DFT results

| crystal | symmetry | system | method | remark | result | measured |
|---|---|---|---|---|---|---|
| MgSnZn2O4 | #8 | Cd incorporated on the Zn sublattice (CdZn) (site 2 of 2), on 1 of 8 sublattice sites | HSE06 | - | calculated maximum gap around the Fermi energy 1.994 eV; calculated E_gap (HOMO-LUMO) 1.994 eV | - |
| Nb5Ga2Sb | #140 | neutral C interstitial (C(i)), relative to the pure elements, supercell of 32 atoms | r2SCAN | - | formation energy 0.31 eV | - |
| BaAs2F8 | #12 | - | HSE06+D3(BJ) | - | calculated E_gap 6.09 eV | - |
| Ta2W | #139 | (001) facet, 14.6 Å thick | WC | - | density of states N(E) averaged over approximately E_F ± 0.2 eV 0.843 states/eV per atom | - |
| CdAl2Te4 | #111 | neutral He interstitial (He(i)), 28-atom supercell | RS-DDH | - | calculated maximum gap around the Fermi energy 2.337 eV; calculated E_gap (HOMO-LUMO) 2.337 eV | - |
| Pd7AgSe2 | I4/mmm | neutral Se vacancy, 30-atom cell | PBEsol | doubtful: the average over energy may be far from the value at the Fermi level itself, and can even change the other way | density of states N(E) averaged over approximately E_F ± 0.4 eV 0.635 states/eV per atom | - |
| YbGa2Al2 | #139 | (100) facet, 4.1 Å thick | PBEsol | doubtful | density of states N(E) averaged over approximately E_F ± 0.2 eV 1.363 states/eV per atom | - |
| TiRuAl2 | #216 | Zr incorporated on the Ti sublattice (ZrTi), on 1 of 16 sublattice sites | HSE06 | - | substitution energy 0.35 eV | - |
| TiTa2W3 | P4/mmm | Hf substituting for Ta, 1 in 8 | r2SCAN | - | cell length a 3.227 Å; cell length c 9.586 Å; doped-site bond distance d_avg, averaged over the 8 nearest neighbours 2.827 Å; relative change in volume per atom 0.684 % | - |
| BaPbHfZrO6 | #216 | - | PBEsol | - | m_e* 0.36 m_0 | - |
| Sc5Ti3N8 | #166 | neutral Ti on the Sc site (TiSc) (site 3 of 3), 32-atom supercell | PBEsol | - | density of states N(E) averaged over approximately E_F ± 0.4 eV 0.274 states/eV per atom | - |
| avogadrite (KBF4) | Pnma | - | r2SCAN | - | volume 13.4 Å^3/atom | volume 13.90 Å³/atom (diffraction) |